First-principles data

w-BAs by PBEsol => lowest optical-branch frequency at the BZ center (negative for an imaginary mode) 130.2 cm^-1, mean clamped-ion dielectric constant 9.716, direction-averaged lattice contribution to the thermal conductivity at 300 K 928.5 W/m·K, lattice thermal conductivity perpendicular to the c axis at 300 K 990.9 W/m·K, lattice thermal conductivity parallel to c (300 K) 803.8 W/m·K, mean phonon thermal conductivity κ_ph at 300 K, excluding phonon-isotope scattering 1053 W/m·K [expt.: BAs (F-43m): thermal conductivity 2400 W/(m K) (295 K, nanosecond TDTR with no transducer), thermal conductivity 1200 W/(m K) (300 K); BAs (zincblende, F-43m): thermal conductivity 1000 W/(m K) (single crystal, grown by chemical vapor transport)]
hexagonal WNbS₂Te₂ (space group P-6m2), lattice fixed to that of TiWS₂Te₂ by rVV10 => lowest optical-branch frequency at the BZ center (negative for an imaginary mode) 27.90 cm^-1
Cu3Al (space group I4/mmm) by r2SCAN => lowest optical-branch frequency at the BZ center (negative for an imaginary mode) 153.9 cm^-1
TiPd2 (space group I4/mmm), +1% uniaxial strain along [100] by vdW-DF2 => lowest optical-branch frequency at the BZ center (negative for an imaginary mode) 112.7 cm^-1
rhombohedral In₇PAs₆ (space group R3m), at a pressure of 4 GPa by PBEsol => lowest optical-branch frequency at the BZ center (negative for an imaginary mode) 23.62 cm^-1
cubic Ni₂GeO₄ (space group Fd-3m), under biaxial strain of +2% in the (001) plane, other dimensions fixed by r2SCAN => lowest optical-branch frequency at the BZ center (negative for an imaginary mode) 152.6 cm^-1
MoPt2-type Pt₂W by HSE06 => lowest optical-branch frequency at the BZ center (negative for an imaginary mode) 114.0 cm^-1
tetragonal Hg₂SSe (space group P-4m2) by Stillinger-Weber (force field) => lowest optical-branch frequency at the BZ center (negative for an imaginary mode) 46.28 cm^-1
orthorhombic NiNb₄ (space group Fmmm), at a pressure of 12 GPa by r2SCAN => lowest optical-branch frequency at the BZ center (negative for an imaginary mode) 81.47 cm^-1
Nb4N5 (space group I4/m) by PBEsol => lowest optical-branch frequency at the BZ center (negative for an imaginary mode) 138.2 cm^-1
orthorhombic Ag₂BaSiS₄ (space group I222), lattice fixed to that of BaAg₂SiSe₄ by r2SCAN => lowest optical-branch frequency at the BZ center (negative for an imaginary mode) 29.37 cm^-1
cubic YK₂O₆Br (space group Fm-3m) by r2SCAN => lowest optical-branch frequency at the BZ center (negative for an imaginary mode) 136.4 cm^-1, mean clamped-ion dielectric constant 3.823, long-wavelength refractive index n_∞ averaged over polarisation directions 1.955, optical anisotropy Δn (n_e − n_o) 0.000
hexagonal BaSi₂ (space group P6/mmm), uniaxial [11-20] strain of +0.5% by BEEF-vdW => lowest optical-branch frequency at the BZ center (negative for an imaginary mode) -85.41 cm^-1
Ti3MoIr2 (space group Cmmm) by PBEsol => lowest optical-branch frequency at the BZ center (negative for an imaginary mode) 112.2 cm^-1
In2AsN (space group P4/mmm), at 6 GPa by r2SCAN => lowest optical-branch frequency at the BZ center (negative for an imaginary mode) -162.2 cm^-1
orthorhombic Al₂TaW (space group Cmmm) by PET-OMAD-S (machine-learned potential) => lowest optical-branch frequency at the BZ center (negative for an imaginary mode) 34.58 cm^-1